Simulation summary

GLLB-SC run on α-SnSe (space group Pnma), +2.4% biaxial strain in the (100) plane finished: calculated smallest direct gap = 1.491 eV [measured: unstrained SnSe (orthorhombic (GeS-type, Pnma)): smallest direct gap = 1.07 eV (single crystal, 20 K, photoreflectance)]
r2SCAN run on iron (space group Im3̄m, No. 229), relaxed from bcc finished: mean density of states in a window of roughly ±0.2 eV centred on EF = 0.594 states/eV per atom, mean Fermi speed = 5.104 10⁵ m/s, near-EF spin polarization = -64.34 %, maximum spin magnetic moment on a single atom = 2.742 Bohr magnetons [measured: ordered moment = 2.22 μB (bcc, for Fe, polarised neutron diffraction)]
PBEsol run on W₂O₃Se₃ (space group Cmm2, No. 35), under 4 GPa pressure finished: cell volume per atom = 20.8 Å³/atom
MACE-MPA-0 (machine-learned potential) run on Al₄NPAs₂ (space group Cm, No. 8), -3% biaxial strain parallel to (001) finished: strain energy per atom = 11.88 meV atom⁻¹, mean in-plane stress σ∥ (positive = tensile) = -3.443 GPa
PET-OMat-S (machine-learned potential) run on RuPd2Pt3Si3 (space group Amm2) finished: cell volume per atom = 14.7 Å³/atom
HSE06@PBE run on barium zinc fluoride (space group R3̄m, No. 166), under 10 GPa pressure finished: calculated bandgap energy = 6.42 eV
r2SCAN run on CoPdSbAs (space group Pmm2, No. 25) finished: mean density of states in a window of roughly ±0.2 eV centred on EF = 0.547 states/eV per atom
r2SCAN run on GaB₂As₃ (space group P3m1, No. 156) finished: density ρ = 5.284 g/cc, avg. NN distance rNN = 2.129 Å, lattice parameter along the a axis = 3.584 Å, c lattice constant = 8.928 Å, mean bond length between the B site and its 4 nearest neighbours = 2.147 Å
PBE+D4 run on cuprous aluminum tetrachloride (space group P2/m, No. 10) finished: cell volume per atom = 20.8 Å³/atom [measured: CuAlCl4 (Pna21): volume = 25.06 Å³/atom (293 K, diffraction)]
PBE run on IrSi (space group P213), on the lattice of CoSi finished: avg. NN distance rNN = 2.338 Å, mean bond length between the Ir site and its 13 nearest neighbours = 2.552 Å
WC run on CaAl₂ZrO₆ (space group R32, No. 155), under 4.5 GPa pressure finished: harmonic average of the effective mass of holes over crystal directions = 0.963 m_e
mBJ run on CsTlP2S6 (space group Imm2) finished: calculated smallest direct gap = 2.592 eV
PET-OMat-S (machine-learned potential) run on Ti₅ZrN₆ (space group P3̄m1, No. 164) finished: Voigt–Reuss–Hill shear modulus = 149.6 GPa, VRH Young's modulus = 377.9 GPa, c11 = 453.8 GPa, c12 = 160.9 GPa, c13 = 180.0 GPa, c33 = 438.7 GPa
HSE06 run on Cu3TaTe4 (space group P-43m) finished: calculated bandgap energy = 1.95 eV
r2SCAN run on IrMoO₅ (space group Pmma, No. 51) finished: lattice parameter along the a axis = 6.908 Å, length of lattice vector b = 3.759 Å, c lattice constant = 6.208 Å, density ρ = 7.584 g/cc, avg. NN distance rNN = 1.904 Å, shortest center-to-vertex distance in the O coordination polyhedron = 1.880 Å
optB88-vdW run on ordered YNi₄Ga₀.₅Al₀.₅ (space group Cmmm, No. 65) (remark: doubtful: it includes the strain energy of another functional's geometry) finished: enthalpy of formation = -0.53 eV per atom
PET-OMAD-S (machine-learned potential) run on ordered TiS₀.₅Se₁.₅ (space group P3̄m1, No. 164), P3̄m1 configuration, 12% heteroatomic pairs (remark: doubtful: it includes the strain energy of another functional's geometry) finished: enthalpy of formation = -1.20 eV per atom
vdW-DF-C09 run on ordered Sn₀.₂Si₀.₈C (space group P3m1, No. 156), +0.75% biaxial strain parallel to (0001) finished: calculated smallest direct gap = 2.419 eV
WC run on HfWCSi (space group R3m, No. 160), +1.6% biaxial strain parallel to (0001) finished: mean density of states in a window of roughly ±0.2 eV centred on EF = 0.223 states/eV per atom, mean Fermi speed = 3.416 10⁵ m/s
PBEsol run on ordered Cd₀.₅Hg₀.₅Se (space group P4̄m2, No. 115), -1% biaxial strain parallel to (001) finished: lattice parameter along the a axis = 4.289 Å, c lattice constant = 6.193 Å, density ρ = 6.864 g/cc, avg. NN distance rNN = 2.640 Å, shortest center-to-vertex distance in the Cd coordination polyhedron = 2.635 Å, distance from cadmium to the furthest atom in its first coordination sphere = 2.635 Å
PBE run on TiFeH₂ (space group Cmmm, No. 65) finished: cell volume per atom = 7.6 Å³/atom [measured: TiFeH2 (P2/m): volume = 7.78 Å³/atom (diffraction)]
PBE run on cubic cesium tin iodide, -2.4% biaxial strain parallel to (111) (remark: doubtful) finished: strain energy per atom = 3.506 meV atom⁻¹
MACE-MPA-0 (machine-learned potential) run on Li₂NbBiO₆ (space group R3, No. 146), +1.2% biaxial strain parallel to (0001) finished: strain energy per atom = 1.736 meV atom⁻¹, mean in-plane stress σ∥ (positive = tensile) = 1.820 GPa
optB88-vdW run on Mn₂AsBr (space group P3m1, No. 156) finished: total magnetic moment per atom = 0.00 Bohr magnetons per atom
PBE run on Ni₅Ge₃ (space group C2/c, No. 15), -1% biaxial strain parallel to (100) finished: calculated bandgap energy = 0.00 eV
r2SCAN run on ordered In₁.₅Al₁.₅N₂As (space group P3m1, No. 156), +1.5% biaxial strain parallel to (0001) finished: cell volume per atom = 17.1 Å³/atom
r2SCAN run on ordered TiSi₀.₅Ge₀.₅ (space group Pmmm, No. 47) finished: enthalpy of formation = -0.49 eV per atom
PBEsol run on CsCl-type ruthenium aluminide, +2% biaxial strain parallel to (111) finished: cell volume per atom = 13.5 Å³/atom [measured: unstrained RuAl (Pm-3m): volume = 13.39 Å³/atom (diffraction)]
r2SCAN run on TiGeSi (space group Fdd2, No. 43) finished: enthalpy of formation = -0.44 eV per atom
PBE run on ordered In₀.₅Ga₀.₅As₀.₂₅P₀.₇₅ (space group Imm2, No. 44), under 0.5 GPa pressure finished: cell volume per atom = 21.3 Å³/atom
GLLB-SC run on scandium tantalate (space group I4̄m2, No. 119), +3% uniaxial strain parallel to [100] finished: harmonic average of the effective mass of holes over crystal directions = 2.251 m_e
LDA run on CoVSe₄ (space group Cmmm, No. 65), under 5 GPa pressure finished: lattice parameter along the a axis = 7.741 Å, length of lattice vector b = 7.904 Å, c lattice constant = 3.415 Å, density ρ = 6.766 g/cc, avg. NN distance rNN = 2.299 Å